Compound; Space group; Case; Method; Remark; Result; measured
Al2NP; R3m; -; PBE+D3(BJ); -; "lattice constant a 3.442 Å; lattice constant c 17.36 Å; density 2.767 g/cm³; mean distance to the nearest neighbour 2.024 Å; shortest distance from Al to its first shell of neighbours 1.899 Å; longest distance from Al to its first shell of neighbours 2.053 Å"; -
rutile GeO2; -; -; SevenNet-0 (machine-learned potential); -; volume 10 Å³ per atom; volume 9.20 Å³/atom (diffraction)
HgZnSe2; P-4m2; -; r2SCAN+D3(BJ); -; "density 6.888 g/cm³; mean distance to the nearest neighbour 2.506 Å; lattice constant a 4.136 Å; lattice constant c 5.975 Å; shortest distance from Hg to another atom 2.651 Å"; -
TiC; P63mc; -; DFT-LDA; doubtful; density of states within about 0.2 eV of the Fermi level 0.130 states/eV per atom; -
zinc-blende GaN; -; uniaxial strain ∥ [111]: +1.5%; r2SCAN+D3(BJ); -; computed smallest direct gap 2.076 eV; unstrained GaN (cubic, F-43m): band gap 3.3 eV
ThPd2H2; P6/mmm; on the lattice of ThNi2H2; DFT (PBEsol); -; lowest optical phonon at the zone centre (negative if imaginary) -44.41 cm⁻¹; -
Pb4S3Se; Cmmm; (001) in-plane biaxial strain of +3%; DFT (PBE); -; "lattice constant a 8.831 Å; lattice constant b 12.49 Å; lattice constant c 4.196 Å; density 7.206 g/cm³; mean distance to the nearest neighbour 3.034 Å; shortest distance from Se to its first shell of neighbours 3.091 Å"; -
SnGeSi2O8; C2; -; MACE-MPA-0 (machine-learned potential); -; "shear modulus (Hill average) 24.59 GPa; Young's modulus (Hill average) 50.40 GPa"; -
ZrHfN2; P-1; -; DFT (PBE); -; "lattice constant a 3.228 Å; lattice constant b 5.582 Å; lattice constant c 5.607 Å; density 10.39 g/cm³; mean distance to the nearest neighbour 2.265 Å"; -
ZnCdTe2; P-4m2; -; DFT (PBE); -; hole mass (harmonic mean over directions) 0.153 m_e; -
BiBr3; P6_3/m; -; HSE06@PBE; -; computed smallest direct gap 3.858 eV; -
1T-PtS2; P-3m1; in the unit cell of PtSe2; rev-vdW-DF2; -; lowest optical phonon at the zone centre (negative if imaginary) 245.7 cm⁻¹; -